When unstrained GeTe (Fm-3m) is measured, the volume is 27.16 Å³/atom (diffraction). With DFT-r2SCAN, we obtain for alpha-GeTe (R3m) (+0.5% biaxial strain in the (0001) plane) a volume of 28.1 Å3/atom.
With DFT-r2SCAN, we obtain for Rh3Ir (Pm-3m) a ΔEf of -0.01 eV atom⁻¹.
Measurements on unstrained SnS2 (P-3m1) find a highest zone-centre phonon of 339 cm⁻¹ (single crystal, room-temperature far-infrared reflectivity). With r2SCAN+D3(BJ), we obtain for 2H-SnS2 (P-3m1) (-1.6% biaxial strain in the (10-10) plane) (remark: without LO-TO splitting) a highest optical phonon frequency at Γ of 349 cm^-1.
With DFT-r2SCAN, we obtain for Pb₆S₅ (#12) a volume of 27.8 Å3/atom.
With DD-RSH-CAM, we obtain for Ge₂Mg₂O₈Sn (#12) a calculated band-gap energy of 6.57 eV.
With MACE-MPA-0 (machine-learned potential), we obtain for SrAu2Sn2 (I4/mmm) (remark: without LO-TO splitting) a highest optical phonon frequency at Γ of 126 cm^-1.
Calculations on AlIr₂Ti (#225) (lattice fixed to that of TiCo₂Al) with PET-OMat-S (machine-learned potential) yield a softest optical mode frequency at q = 0 (negative if unstable) of 165.1 cm^-1.
With DFT-r2SCAN, we obtain for Al₃As₂GaN₂ (#35) a density of states within about 0.2 eV of the Fermi energy of 0.131 states/eV per atom.
With RS-DDH+SOC, we obtain for S₅SeSn₃ (#156) a calculated band-gap energy of 1.52 eV.
Calculations on Cu₆NiPt (#123) with DFT-r2SCAN yield a ΔEf of -0.06 eV atom⁻¹.
With HISS, we obtain for CdF₆Ir (#148) a volume of 15.3 Å3/atom.
Calculations on Al4NAs2Sb (I-4) with DFT (LDA) yield an elastic constant C44 of 60.74 GPa, a νH of 0.274, a longitudinal sound velocity vl (polycrystalline) of 5.972 km/s, a vt (polycrystal) of 3.334 km/s and an elastic Debye temperature θD of 409.8 K.
Calculations on AlIn₂Pd₉ (#71) (+1.6% isotropic strain within the (001) plane) with DFT-r2SCAN (remark: without LO-TO splitting) yield a highest optical phonon frequency at Γ of 245 cm^-1.
With DFT-HSE06, we obtain for Al₄AsInSb₄ (#160) a volume of 29.1 Å3/atom.
Calculations on Mg3Zn2O5 (R-3m) with r2SCAN+D3(BJ) (remark: doubtful: it includes the strain energy of another functional's geometry) yield a ΔEf of -2.50 eV atom⁻¹.
With DFT-PBEsol, we obtain for TiIrPtCo (Pmmm) (remark: without LO-TO splitting) a highest optical phonon frequency at Γ of 252 cm^-1.
Calculations on Al₂Ru₃W (#123) (biaxially strained by +2% in the (100) plane, cell otherwise fixed) with PET-OMat-S (machine-learned potential) yield a mean in-plane stress σ∥ (positive = tensile) of 9.050 GPa.
With r2SCAN+D3(BJ), we obtain for Ga₃Se₂Te (#8) (-0.5% isotropic strain within the (001) plane) a calculated band-gap energy of 1.18 eV.
With BLYP, we obtain for Ca3PF3 (P21/m) a conduction-band effective mass of 0.58 m_e.
With DFT-PBEsol, we obtain for CSi₃ (#63) a density of states within about 0.2 eV of the Fermi energy of 0.218 states/eV per atom.
With DFT-r2SCAN, we obtain for ordered InP₀.₄As₀.₆ (#119) a volume of 27.4 Å3/atom.
With DFT-HSE06, we obtain for Cd₂Mg₂STe₃ (#8) (at 1 gigapascals) a calculated Eg (direct) of 2.115 eV.
With DFT-HSE06, we obtain for As₂GaIn₃P₂ (#156) a calculated Eg (direct) of 0.738 eV.
Calculations on Be₂SeTe₃Zn₂ (#6) with evGW@r2SCAN yield a calculated band-gap energy of 2.87 eV.
With MACE-MPA-0 (machine-learned potential), we obtain for AuLaSe₂ (#12) a volume of 31.8 Å3/atom.
With DFT (LDA), we obtain for AlMgScY (#216) an elastic constant C44 of 71.01 GPa, a νH of 0.242, a longitudinal sound velocity vl (polycrystalline) of 5.825 km/s, a vt (polycrystal) of 3.400 km/s and an elastic Debye temperature θD of 404.5 K.
Calculations on MgB2SiO6 (R-3) with DFT-r2SCAN yield a softest optical mode frequency at q = 0 (negative if unstable) of 295.1 cm^-1.
With DFT-r2SCAN, we obtain for IrPSb (#14) (biaxially strained by +3% in the (001) plane, cell otherwise fixed) a strain energy of 40.62 meV per atom and a mean in-plane stress σ∥ (positive = tensile) of 10.71 GPa.
Calculations on TiNbGeC (P-3m1) with DFT-r2SCAN yield a density of states within about 0.2 eV of the Fermi energy of 0.415 states/eV per atom.
With DFT-r2SCAN, we obtain for Mg2ZnAs2 (P3m1) (-2.25% biaxial strain in the (0001) plane) a strain energy of 10.40 meV per atom and a mean in-plane stress σ∥ (positive = tensile) of -3.822 GPa.
With optB88-vdW, we obtain for NbZr2C (Cmcm) (+3% biaxial strain in the (010) plane, other dimensions held) a calculated band-gap energy of 0.00 eV.
With DFT-PBEsol, we obtain for AgNb₂ (#140) (lattice fixed to that of Nb₂Pd) (remark: doubtful: the average over energy may be far from the value at the Fermi level itself, and can even change the other way) a density of states within about 0.2 eV of the Fermi energy of 1.071 states/eV per atom.